Ca4O3F2 [C2/m], N substituting for O (6-fold site), 1 in 9
functional: hybrid DFT (HSE06)
theoretical largest E_g near the Fermi energy: 2.393 eV
theoretical E_LUMO − E_HOMO: 2.393 eV
total spin magnetic moment of the cell: 1 Bohr magnetons

Ba4AgZn3 [Pmm2]
functional: HISS
near-Fermi-level density of states (DOS, window half-width ≈ 0.4 eV): 0.798 states/eV per atom

L21 VNi₂Al
functional: DFT (r2SCAN)
near-Fermi-level density of states (DOS, window half-width ≈ 0.2 eV): 0.830 states/eV per atom
average v_F: 2.567 10⁵ m/s

TaRh₄Al₅ [P4/mmm], point defect Co_Al (site 1 of 3), 1 out of 20
functional: DFT (r2SCAN)
lattice parameter a: 2.954 Å
c: 15.87 Å
average nearest-neighbor distance at the 8-coordinate dopant site: 2.586 Å
volume change per atom: -0.158 %

MoMn₂Ga [P4/mmm]
functional: DFT (r2SCAN)
remark: doubtful
lattice parameter a: 3.165 Å
c: 5.819 Å
density ρ: 7.851 g/cm^3
mean nearest-neighbor separation: 2.664 Å
shortest interatomic distance d_min: 2.659 Å

BaMg₆Ga₄ [P6̄m2], point defect Mg_Ga⁰ (9-fold site), supercell size: 33 atoms, reference: pure elements
functional: hybrid DFT (HSE06)
remark: doubtful: it includes the strain energy of another functional's geometry
formation enthalpy: 1.55 eV

Ti4Co [I4/m], Fe substituting for Co, 1 in 5
functional: SevenNet-l3i5 (machine-learned potential)
substitution energy E_sub: 0.08 eV

La6UO12 [R-3], neutral H interstitial, 38-atom cell, from the pure elements
functional: GAM
remark: doubtful: it includes the strain energy of another functional's geometry
formation enthalpy: -0.07 eV

ZnGa₄GeN₆ [Cm], point defect B_Ga (site 1 of 2), 1 out of 12
functional: r2SCAN+D3(BJ)-ATM
remark: doubtful: the cell isn't fully relaxed
theoretical largest E_g near the Fermi energy: 1.763 eV
theoretical E_LUMO − E_HOMO: 1.763 eV

hexagonal CrSi₂(0001) surface, film thickness 8.4 Å
functional: SevenNet-l3i5 (machine-learned potential)
surface energy: 1.35 J m-2

L12 Fe₃Pt, point defect Cd_Pt, 1 out of 8
functional: HISS
remark: doubtful: the cells may be in different spin or electronic states, so their differences needn't come from the stated change
near-Fermi-level density of states (DOS, window half-width ≈ 0.4 eV): 0.201 states/eV per atom
spin polarization near the Fermi level: -14.30 %
total spin magnetic moment of the cell: 76.5 Bohr magnetons
highest spin magnetic moment among all atomic sites: 3.236 Bohr magnetons

Ba3ScPb2O9 [P-3m1], Cd substituting for Pb, 1 in 4
functional: HISS
near-Fermi-level density of states (DOS, window half-width ≈ 0.4 eV): 0.195 states/eV per atom

NbGe₂ [P3₂12], point defect Ag_Ge, 1 out of 18
functional: hybrid DFT (HSE06)
near-Fermi-level density of states (DOS, window half-width ≈ 0.4 eV): 0.266 states/eV per atom

Rb2ReI6 [Fm-3m], (111) surface, 13.0 Å film
functional: TASK
remark: not the ground state
net spin moment: 0.33 μ_B/atom

TiCu7Al5 [C2], neutral Al vacancy (next to 5 Al, 8 Cu and 1 Ti), 26-atom cell
functional: DFT (r2SCAN)
mean outward NN displacement Δr around the defect: -0.012 Å
largest atomic shift in the host crystal: 0.178 Å

Co₂PtNi₂, thin (001)-oriented layer, thickness ≈ 8 Å, indexed as {110} in the underlying tetragonal cell, Pd substituted for the outermost Co
functional: DFT-LDA
vacuum work function: 4.84 eV

Sr₄RhAg₂, thin (110)-oriented layer, approximately 13 Å thick, indexed in the ordered unit cell, with Ba on the outermost Sr sites
functional: hybrid DFT (HSE06)
theoretical energy gap: 0.00 eV

L10 CoPt
functional: mBEEF
near-Fermi-level density of states (DOS, window half-width ≈ 0.4 eV): 0.827 states/eV per atom
spin polarization near the Fermi level: -62.75 %
highest spin magnetic moment among all atomic sites: 2.170 Bohr magnetons
measured: ordered moment 1.7 μB (for Co, on a powder)

K4MnBr6 [R-3c], neutral Mn vacancy, 44-atom cell
functional: r2SCAN+rVV10
total spin magnetic moment of the cell: 13 Bohr magnetons
highest spin magnetic moment among all atomic sites: 4.600 Bohr magnetons

Cu₂GeO₃ [Cc]
functional: HISS
theoretical energy gap: 2.53 eV

Sr3Au6Zn3Al2Ga [F222]
functional: DFT (r2SCAN)
near-Fermi-level density of states (DOS, window half-width ≈ 0.4 eV): 0.438 states/eV per atom
enthalpy of mixing ΔH_mix from the I4̄m2 end members SrAu₂ZnGa and SrAu₂ZnAl: -1.210 meV/atom

Ti2VC2 [C2/m]
functional: DFT (PBEsol)
remark: without LO-TO splitting
highest optical phonon frequency at Γ: 714 cm^-1

K₂CdP₂O₇ [C2/c], point defect F_O (site 3 of 4), 1 out of 14
functional: DFT (r2SCAN)
substitution energy E_sub: 1.92 eV

BaCuAs [P2₁3]
functional: DFT-LDA
remark: doubtful: it includes the strain energy of another functional's geometry
enthalpy of formation: -0.72 eV per atom

orthorhombic AgInS₂(100) surface, film thickness 3.5 Å
functional: vdW-DF2
theoretical E_g^dir: 1.984 eV
measured: bulk AgInS2 (Pna21): band gap 1.98 eV (300 K, polarized electroreflectance)

ZrTiZnGa [I4̄m2], vanadium atom occupying a Zr lattice site, 1 out of 8
functional: DFT (r2SCAN)
lattice parameter a: 4.140 Å
c: 7.748 Å
average nearest-neighbor distance at the 12-coordinate dopant site: 2.774 Å
volume change per atom: -1.839 %

α-SnS [Pnma]
functional: hybrid DFT (HSE06)
theoretical largest E_g near the Fermi energy: 1.328 eV
theoretical E_LUMO − E_HOMO: 1.328 eV
measured: band gap 1.07 eV

Zr₂TiAu [P4/mmm], point defect Zr_Ti⁰, 32-atom simulation cell
functional: hybrid DFT (HSE06)
near-Fermi-level density of states (DOS, window half-width ≈ 0.4 eV): 0.659 states/eV per atom

CoNi3CuAl5 [P4mm], Au substituting for Ni (site 1 of 3), 1 in 12
functional: DFT (PBEsol)
lattice parameter a: 2.873 Å
c: 14.62 Å
average nearest-neighbor distance at the 8-coordinate dopant site: 2.602 Å
volume change per atom: 1.772 %

SrMg6Au4 [P-6m2], neutral Mg-on-Au antisite (9-fold site), 33-atom cell
functional: rev-vdW-DF2
near-Fermi-level density of states (DOS, window half-width ≈ 0.4 eV): 0.446 states/eV per atom

ilmenite-type MgGeO₃(101̄1) surface, film thickness 8.2 Å
functional: hybrid DFT (HSE06)
ionisation energy: 7.00 eV

ScMoC₂ [P6₃/mmc]
functional: PET-MAD-S 1.6 (machine-learned potential)
bulk modulus: 245 GPa